Computed values

cubic CoLaO₃ in Pm-3m, no. 221 | DFT (r2SCAN) | volume 11.2 Å³ per atom [experimental value: volume = 11.15 Å³/atom (diffraction)]
hexagonal B₈Ta₃ in P6/mmm, no. 191 | DFT (r2SCAN) | shear modulus 238 GPa | Young's modulus 555 GPa
monoclinic Cu₅LaS₄ in P2/m, no. 10 | DFT (PBE) | density 5.36 g/cm³ | energy above competing phases 25 meV/atom | cohesive energy 4.06 eV/atom
MgAl2GeO6 in R3 | DFT (r2SCAN) | volume 9.0 Å³ per atom
rhombohedral HgO₂Sr in R-3m, no. 166 | hybrid DFT (HSE06) | calculated least direct gap 4.20 eV
orthorhombic Br₄KSc in Pmmn, no. 59 | DFT (r2SCAN) | energy of formation -1.81 eV per atom
Mn2Ir4AlSb in P4/mmm | DFT (r2SCAN) | volume 14.6 Å³ per atom
HoNiBC in P4/nmm | DFT (PBE) | bulk modulus 164 GPa
NaSbS2 in Fd-3m | DFT (r2SCAN) | calculated band gap 1.54 eV [experimental value: NaSbS2 (monoclinic, C2/c): band gap = 1.73 eV (powder, 300 K, UV-Vis diffuse reflectance)]
Ti3Zn in Pm-3m | DFT (r2SCAN) | cohesive energy 3.99 eV/atom
Rb2U2O7 in P21/m | r2SCAN+rVV10 | density 6.61 g/cm³ | cohesive energy 6.13 eV/atom
cubic TaW₃ in Fm-3m, no. 225 | DFT (PBE) | volume 16.5 Å³ per atom
cubic Co₃F₄ in Fd-3m, no. 227 | r2SCAN+U | calculated band gap 0.00 eV
rhombohedral Fe₃O₆Ti in R3, no. 146 | hybrid DFT (HSE06) | band gap by HSE06 1.18 eV
BaCu2SnSe4 in Ama2 | DD-r2SCANH with spin-orbit coupling | excess of the least direct gap over the band gap by DD-r2SCANH 0.00 eV
hexagonal MoPd₆Ti in P6₃/mmc, no. 194 | DFT (r2SCAN) | net moment 0.27 μB per atom